| Compound | Space group | Case | expt. | Theory | Volume [Å3/atom] |
|---|---|---|---|---|---|
| Pb6SSe4Te | P3m1 | +1.2% biaxial strain in the (0001) plane | - | r²SCAN | 30.2 |
| Hf3Nb2Se9Te | P3m1, no. 156 | - | - | rVV10 | 25.1 |
| delta-GaSe | P6_3mc, no. 186 | uniaxially strained by +2.4% along [1-100] | unstrained GaSe (P63mc): volume = 24.41 Å³/atom (diffraction) | PET-OMAD-S+D3(BJ) (machine-learned potential) | 23.2 |
| MoSe2 (molybdenum selenide) | P-6m2, no. 187 | external pressure of 2 GPa | - | r²SCAN+rVV10 | 20.4 |
| Cd7BeS6Se2 | P3m1, no. 156 | +2% equibiaxial strain in (11-20) | - | r²SCAN | 25.3 |
| BaSrZr2O6 (barium strontium zirconium oxide) | R3m, no. 160 | - | - | r²SCAN | 14.6 |
| GaBAs2 | P-4m2, no. 115 | - | - | MACE-MPA-0 (machine-learned potential) | 18.5 |
| Ta3Ru3AgAl | Pmm2 | - | - | r²SCAN+SOC | 15.7 |
| Ca-Y-Pt compound CaY2Pt3 | P4/mmm, no. 123 | - | - | PET-OMat-S (machine-learned potential) | 21.6 |
| C6H4F8N2O6 | P-1, no. 2 | +0.8% equibiaxial strain in (100) | unstrained C6H4F8N2O6 (P-1): volume = 11.69 Å³/atom (293 K, diffraction) | r²SCAN+rVV10 | 10.3 |
| Pt3TiTeSe7 | Cm | -0.8% biaxial strain in the (001) plane | - | rev-vdW-DF2 | 21.9 |
| Hf-Ta-Al compound HfTaAl | P6_3/mmc, no. 194 | - | - | BEEF-vdW | 18.4 |